zinc silicate-II
functional: rigid-ion Morse (force field)
V/N: 11.3 Å³ per atom
measured: Zn2SiO4 (R-3): volume = 12.46 Å³/atom (diffraction)

TaNb4Mn5 (P4/mmm, no. 123), (101) surface plane, 8.9 Å film
functional: DFT (PBEsol)
density of states within about 0.2 eV of the Fermi energy: 0.916 states/eV per atom

Ta3Si5C8 (P3m1)
functional: SCAN
density of states within about 0.4 eV of the Fermi energy: 0.284 states/eV per atom

Au4Ag7Sb (C2/m), neutral N interstitial, 36-atom cell, from the pure elements
functional: DFT (PBEsol)
defect formation energy: 2.95 eV

Sc2TiNbGe2 (P-4m2, no. 115), (001) surface plane, 7.3 Å film
functional: r2SCAN meta-GGA
computed band gap: 0.00 eV

ZrTiGeSi3 (C2), (100) surface, 4.3 Å film
functional: r2SCAN+rVV10
work function Φ: 4.05 eV

Ca4MgSe5 (R-3m), neutral Ca vacancy (site 1 of 2), 30-atom cell, from the pure elements
functional: DFT (PBEsol)
defect formation energy: 6.64 eV

Mg2ScZn (P4mm, no. 99), (110) surface plane, 4.4 Å film
functional: r2SCAN meta-GGA
mean nearest-neighbour distance: 2.812 Å
film thickness t from the outermost nuclear positions: 2.578 Å
shortest interatomic distance: 2.722 Å

MgScCu4 (F-43m, no. 216), Ag_Mg, 25% Ag
functional: r2SCAN meta-GGA
lattice parameter along the a axis: 6.983 Å
mean dopant-site bond length (CN = 16): 2.916 Å
relative variation of the volume per atom: -0.819 %

RbScGeCl6 (P312, no. 149), (11-20) surface plane, 10.0 Å film
functional: HSE06 hybrid DFT
electron affinity (EA): 2.97 eV

CdSn4Te5 (I4, no. 79), (110) surface plane, 20.9 Å film
functional: r2SCAN meta-GGA
mean nearest-neighbour distance: 2.988 Å
film thickness t from the outermost nuclear positions: 19.24 Å
shortest interatomic distance: 2.877 Å

BaCaAs2 (P-6m2, no. 187), (11-20) surface plane, 9.4 Å film
functional: rev-vdW-DF2
work function Φ: 2.69 eV